Benchmark for C5H6ClN3O (P21/c)

Volume. Calculations give 9.98 Å³/atom with r²SCAN+rVV10. Experiment gives 10.41 Å³/atom (100 K, diffraction).